We ran HSE on orthorhombic Ag2 S3 in #43 and found that its enthalpy of formation is -0.03 eV per atom. We ran r2SCAN+U+rVV10 on the (011) orthorhombic Li1 O4 Ti1 V1 surface in #74 and found that its surface energy is 1.40 J m⁻². When tetragonal Au1 O32 Pd23 Sr8 in #119 is calculated with r²SCAN, the rigidity modulus is 70 GPa and the Young's modulus is 184 GPa. We ran r²SCAN on monoclinic As1 Co1 Zr2 in #11 and found that its elongation of the Wulff shape is 1.03, its flatness of the equilibrium crystal shape is 1.024, its surface area fraction of the dominant form on the equilibrium crystal shape is 29 %, its average surface energy of the equilibrium crystal shape is 1.57 J m⁻², its energy of formation of a 5 nm nanocrystal is -0.595 eV per atom and its degree of sphericity of the equilibrium crystal habit is 0.92. We ran r2SCAN+U on the (110) monoclinic Mg1 O6 Pb2 Te1 surface in #12 and found that its E_vac − E_VBM is 5.02 eV. We ran r²SCAN on the (0001) hexagonal Co1 Ir1 surface in #187 and found that its r2SCAN E_ads(H₂O, molecular) is -0.44 eV. When tetragonal Ge6 La1 Ru4 in #121 is calculated with r²SCAN, the mean atomic volume is 17.8 Å³/atom. We ran r2SCAN+rVV10 on rhombohedral indium gallium zinc oxide in #160 and found that its rigidity modulus is 63 GPa and its Young's modulus is 169 GPa. When the (100) surface of AlTeI in P21/c is calculated with r2SCAN+rVV10, the surface energy is 0.11 J m⁻². When an interstitial hydrogen atom in triclinic Cu13 Ge2 in #2 is calculated with r²SCAN, the H binding energy (one added atom) is -0.44 eV, the volume change on inserting one H atom is 2.7 Å³ and the ΔM_tot of the cell on adding one H atom is 0.00 μB. We ran r²SCAN on the (102) surface of chalcopyrite CuAlS2 in I-42d and found that its surface energy is 0.71 J m⁻². We ran r2SCAN, against HSE06's band edges on cadmium on the indium site in orthorhombic indium monosulfide in #58 and found that its ionization energy of the deepest defect level, measured from the nearer band edge is 0.52 eV and its EA − EV is 0.52 eV. We ran r2SCAN+rVV10 on monoclinic H1 Sb2 Zr2 in #12 and found that its magnetic moment is 0.00 μB per atom. We ran r²SCAN on a neutral missing gallium atom in tetragonal ordered Ga₀.₇₅Al₀.₂₅P in #121 (in the gallium-rich limit) and found that its formation enthalpy is 4.84 eV. We ran PBE0 on cubic barium tin oxide in #221 and found that its mean atomic volume is 14.0 Å³/atom. Experimentally, it has a volume of 13.87 Å³/atom (diffraction). When cubic Au16 Mo1 Y15 in #225 is calculated with r²SCAN, the magnetic moment is 0.08 μB per atom. We ran r²SCAN on tetragonal Ga5 Ni1 Sc1 in #123 and found that its mass density is 6.73 g cm⁻³, its energy relative to competing phases is -5 meV per atom, its cohesive energy (E_coh) is 3.73 eV per atom and its N(EF) is 0.34 per eV per atom. We ran r²SCAN on Ti₂InN MAX phase and found that its K0 is 151 GPa. We ran the study of a defect (r2SCAN, against HSE06's band edges) on an interstitial sodium atom in β-NaFeO2-type zinc germanium nitride and found that its E_form (mid-gap Fermi level, growth conditions favoring the defect) is 3.58 eV and its interstitial E_f at EF = Eg/2 (elemental chemical potential) is 2.30 eV. When the (110) B2 VFe surface is calculated with r²SCAN, the surface energy is 2.41 J m⁻². When cubic In1 Ru4 Zr3 in #229 is calculated with r²SCAN, the theoretical band gap is 0.00 eV. When trigonal Bi7 O48 Ru16 Sb1 in #162 is calculated with r²SCAN, the mean atomic volume is 12.4 Å³/atom. When rhombohedral B2 Fe1 La1 O6 in #148 is calculated with r2SCAN+U, the site magnetic moment (max.) is 4.08 μB, the μ_0M_s is 0.00 T and the energy advantage of parallel spin alignment over the best alternative arrangement is -7 meV per magnetic atom. We ran r²SCAN on the (01-11) surface of NiAuIn2 in P-3m1 (no spin) and found that its surface energy is 1.02 J m⁻².